BiI (space group P6_3/mmc) | SCAN | mean Fermi speed 4.766 10⁵ m/s
TiOF (space group R-3m) | PBEsol | a-axis lattice constant 3.447 Å | unit-cell edge length c 17.32 Å | mass per unit volume 4.632 g cm⁻³ | mean distance to the closest neighbouring atom 2.089 Å | shortest center-to-vertex distance in the O coordination polyhedron 2.021 Å | maximum first-shell bond length around oxygen 2.041 Å [lab value: TiOF (rutile, P42/mnm): density 4.22 g/cm³ (X-ray density, X-ray cell)]
hexagonal GaP | r2SCAN | average volume per atom 20.6 Å³/atom [lab value: GaP (F-43m): volume 20.24 Å³/atom (diffraction)]
SnNiTl2Te4 (space group I-42m) | PBEsol | a-axis lattice constant 8.349 Å | unit-cell edge length c 6.458 Å | mass per unit volume 8.090 g cm⁻³ | mean distance to the closest neighbouring atom 2.735 Å
SnGe2S3 (space group P3m1) | PBEsol | computed band gap 0.20 eV
AlB3N4 (space group R3m), at 4.5 GPa | GFN1-xTB (tight binding) | me* 1.74 m_e
Ge2As2Te5 (space group P-3m1) | rev-vdW-DF2 | average volume per atom 27.6 Å³/atom
ZnS (space group P6_3/mmc) | SevenNet-l3i5 (machine-learned potential) | average volume per atom 16.8 Å³/atom [lab value: ZnS (16-layer polytype, P63mc): volume 19.78 Å³/atom (diffraction)]
MgNaBO3 (space group C2/c), uniaxial strain ∥ [100]: -1% | PBEsol | computed band gap 3.72 eV
MoW6 (space group Fmmm), uniaxial strain ∥ [010]: +0.75% | PBEsol | electronic density of states near the Fermi level (within about 0.2 eV) 0.470 states/eV per atom | E_strain 1.011 meV per atom | uniaxial stress σ (positive in tension) 3.172 GPa
Ga4Zn (space group P4/nbm) | PBEsol | electronic density of states near the Fermi level (within about 0.2 eV) 0.351 states/eV per atom
CuSrO2 (space group P4/mmm), cell parameters taken from CaCuO2 | PBEsol | elastic constant C13 109.6 GPa | elastic constant C33 253.5 GPa | elastic constant C44 89.55 GPa | νH 0.280 | longitudinal sound velocity vl (polycrystalline) 7.102 km s⁻¹ | isotropic aggregate VS 3.925 km s⁻¹
TiZrBa2O6 (space group P4/mmm), uniaxial strain ∥ [110]: +1% | PBEsol | E_strain 1.048 meV per atom | uniaxial stress σ (positive in tension) 2.641 GPa
AlB5P6 (space group Cm), uniaxial strain ∥ [100]: +1.6% | PBE+D3(BJ) | me* 0.34 m_e
HgCd2Mg2S5 (space group R3m), uniaxial strain ∥ [0001]: -1.5% | PBEsol | E_strain 1.144 meV per atom | uniaxial stress σ (positive in tension) -0.974 GPa
PtSn2ZrSe8 (space group C2/m), cell parameters taken from ZrSn2PtS8 | PBEsol | electronic density of states near the Fermi level (within about 0.4 eV) 0.261 states/eV per atom
BaNi2GePb (space group I4mm) | WC | computed band gap 0.00 eV
FeB-type TiSi (space group Pnma) | PBE | maximum first-shell bond length around titanium 2.769 Å
NbHfBaKO6 (space group F-43m) | PBEsol | average volume per atom 13.5 Å³/atom
Al2GaScO6 (space group R3) | RPBE | me* 0.43 m_e
Zn2TeSe (space group P-4m2), +1% biaxial strain in the (100) plane | Stillinger-Weber (force field) | E_strain 1.993 meV per atom | average of the two in-plane principal stresses (tension taken as positive) 1.225 GPa
TaHf2ScO8 (space group I-4), (001)-plane biaxial strain: +2% | PBEsol | E_strain 12.39 meV per atom | average of the two in-plane principal stresses (tension taken as positive) 9.248 GPa
VCsO2F2 (space group Pnma) | PBE+U | average volume per atom 21.9 Å³/atom
chalcopyrite CuGaSe2 (space group I-42d), -1.5% biaxial strain in the (001) plane | HSE06 | computed minimum direct band gap 1.202 eV [lab value: unstrained CuGaSe2 (chalcopyrite, I-42d): band gap 1.7 eV (298 K)]
eskolaite (Cr2O3) | TASK | largest single-site spin moment (m_max) 2.720 μ_B [lab value: ordered moment 2.76 μB (for Cr, extrapolated to 0 K)]
Ge2Si3C3Sn2 (space group P3m1) | PW91 | electronic density of states near the Fermi level (within about 0.2 eV) 0.151 states/eV per atom
AlIn3N2As2 (space group Cmm2) | r2SCAN | mass per unit volume 5.773 g cm⁻³ | mean distance to the closest neighbouring atom 2.185 Å | a-axis lattice constant 7.498 Å | lattice parameter b 7.796 Å | unit-cell edge length c 5.406 Å | average of the 4 shortest interatomic distances from the As site 2.528 Å
Sc3BiSeTe5 (space group Cm) | HSE06+D3(BJ)-ATM | computed minimum direct band gap 1.091 eV
AuLi2Mg3 (space group P-3m1), (10-10)-plane biaxial strain: +1.5% | PBE+D3 | average volume per atom 18.2 Å³/atom
CdZn4S5 (space group P3m1), +1% biaxial strain in the (0001) plane | PBE | computed band gap 1.71 eV [lab value: CdZn4S5 (alloy, F-43m): band gap 3.25 eV (film, 190 nm, optical absorption)]
NaIO2Cl2 (space group Cmcm) | LAK (remark: doubtful: it includes the strain energy of another functional's geometry) | E_form -0.99 eV per atom
NbWTe4, freestanding sheet | PBE | computed band gap 0.00 eV